Calculated properties

PET-MAD-S 1.6 (machine-learned potential) run on TaNbCN in No. 164 finished: bulk elastic modulus = 242 GPa
optB88-vdW run on Ca6HfSe5S3 in No. 42 finished: calculated bandgap energy = 1.97 eV
DFT-LDA run on HfZr5Rh4Cu2 in No. 107 (remark: doubtful: it includes the strain energy of another functional's geometry) finished: mixing enthalpy with respect to P4/mmm Hf3Rh2Cu and P4/mmm Zr3Rh2Cu = 3.128 meV per atom
r²SCAN+D3(BJ)-ATM run on CsNaOsO4 in No. 82 finished: calculated Eg^dir = 1.508 eV
PET-OMat-S (machine-learned potential) run on In2AlAs2P in No. 8 finished: volume per atom = 26.3 Å³ per atom
rVV10 run on Ag2TeI6 in No. 162 finished: elastic modulus C33 = 24.62 GPa, elastic modulus C44 = 3.22 GPa, Poisson's ratio (Voigt–Reuss–Hill average) = 0.359
r2SCAN meta-GGA run on KSrHgAs in No. 216 finished: volume per atom = 29.6 Å³ per atom
r²SCAN+D4 run on Cd5S2Se3 in No. 160 finished: calculated bandgap energy = 1.05 eV
DFT (PBEsol) run on CoNiW2P4 in No. 164 (remark: without LO-TO splitting) finished: top zone-centre optical mode = 401 cm⁻¹
HSE12s run on SrVP2O8 in C2/m (remark: doubtful) finished: electron band mass = 3.63 m_e
DFT (PBEsol) run on Zr2WN3 in P-3m1 finished: elastic modulus C33 = 420.3 GPa, elastic modulus C44 = 215.8 GPa, orientationally averaged unscreened plasma frequency = 7.161 eV, ab-plane unscreened plasma frequency = 7.300 eV, ωp ∥ c = 6.873 eV, direction-averaged resistivity scaling figure of merit (ρ0λ) = 7.070 10⁻¹⁶ Ω m²
HSE06 hybrid DFT run on scandium sesquiselenide in No. 62 finished: lattice constant a = 10.55 Å, length of lattice vector b = 3.772 Å, lattice constant c = 10.59 Å, mass density = 5.149 g/cm3, mean nearest-neighbour (NN) spacing = 2.748 Å, min. Se–1NN distance = 2.743 Å [expt.: Sc2Se3 (Sc2S3 type, orthorhombic, Fddd): density = 4.55 g/cm³ (298 K)]
r2SCAN meta-GGA run on SnTaNbO6 in Cm, -0.5% biaxial strain in the (001) plane finished: min. optical phonon freq. at Γ (imag. as negative) = -59.61 cm⁻¹
DFT (PBEsol) run on bixbyite aluminum(III) oxide in No. 206 (remark: without LO-TO splitting) finished: top zone-centre optical mode = 795 cm⁻¹ [expt.: Al2O3 (corundum, R-3c): highest zone-centre phonon = 751 cm⁻¹ (ceramic, Raman backscattering)]
DFT (PBEsol) run on IrCo3Al4 in P4/mmm finished: electronic density of states near the Fermi level (within about 0.2 eV) = 0.465 states/eV per atom, Hill shear modulus = 118.8 GPa, Hill Young's modulus EH = 299.1 GPa, elastic modulus C11 = 316.1 GPa, elastic modulus C12 = 165.3 GPa, elastic modulus C13 = 136.6 GPa
DFT-LDA run on InPbCrF6 in P3 (remark: doubtful) finished: hole effective mass (harmonic mean over directions) = 4.638 m_e